Computed values

compound	space group	system	method	remark	result	observed
BaGa3Cd	I4mm	-	HSE06	-	N(E) within ~0.2 eV of E_F 0.345 states/eV per atom	-
orthorhombic CTi₂	Cmcm, No. 63	at the lattice parameters of Ti₂O	LDA	-	computed band gap 0.00 eV	-
orthorhombic IrMoRhW	Pmmm, No. 47	-	PET-OMat-S (machine-learned potential)	-	cell volume per atom 15.0 Å3/atom	-
rhombohedral At₂Cd	R3̄m, No. 166	at 1.5 gigapascals	r2SCAN+D3(BJ)	without LO-TO splitting	highest Γ-point phonon frequency 127 cm^-1	-
tetragonal In₂Pd	P4/mmm, No. 123	-	AM05	-	elastic constant C13 74.27 GPa; elastic constant C33 156.6 GPa; elastic constant C44 16.02 GPa; isotropic Poisson ratio (VRH) 0.370; polycrystalline longitudinal elastic wave velocity v_l 3.492 km s⁻¹; aggregate shear-wave velocity V_S 1.587 km s⁻¹	-
Mg2LaTaO6	P21/c	-	PBEsol	-	Debye temperature from elastic constants 485.2 K	-
tetragonal Au₂SiTe₄Zn	I4̄, No. 82	-	HSE06	-	computed band gap 0.64 eV	-
chalcopyrite ZnGeAs2	I-42d	-	r²SCAN	-	lowest zone-center optical phonon frequency (negative if imaginary) 74.77 cm^-1; direction-averaged lattice contribution to the thermal conductivity at room temperature 19.76 W m-1 K-1; phonon thermal conductivity perpendicular to the c-axis at room temperature 19.26 W m-1 K-1; c-axis lattice thermal conductivity at room temperature 20.74 W m-1 K-1; lattice thermal conductivity (κ_xx + κ_yy + κ_zz)/3 at room temperature with one isotope per element 20.40 W m-1 K-1	thermal conductivity = 11 W/(m K) (300 K), thermal conductivity = 0.11 W/(cm K) (300 K), thermal conductivity = 0.114 W/(cm K) (chalcopyrite)
ε-NTa	P6̄2m, No. 189	-	PET-OMat-S (machine-learned potential)	-	cell volume per atom 11.6 Å3/atom	volume = 11.34 Å³/atom (diffraction)
delafossite AlCuO₂	R3̄m, No. 166	under uniaxial strain of -0.8% in the [112̄0] direction	HSE06	-	computed band gap 3.49 eV	-
Mg2Hg2SeTe3	P-4m2	-	AM05	doubtful: it includes the strain energy of another functional's geometry	formation energy per atom -0.48 eV/atom	-
orthorhombic Ir₂ScTa	Cmmm, No. 65	-	MACE-MPA-0 (machine-learned potential)	without LO-TO splitting	highest Γ-point phonon frequency 213 cm^-1	-